Simulation summary

[r2SCAN+SOC] PdAuSb2 [P-3m1]: electronic DOS in a window of about ±0.2 eV centered on the Fermi energy = 0.389 states/eV per atom, mean Fermi speed = 7.465 10⁵ m/s
[LDA] CsBrF6 [R-3m], +2.25% biaxial strain in the (11-20) plane (remark: without LO-TO splitting): highest phonon wavenumber at q = 0 (without LO–TO splitting) = 551 1/cm; vs lab value: unstrained CsBrF6 (R-3): highest zone-centre phonon = 562 cm⁻¹ (powder, Raman)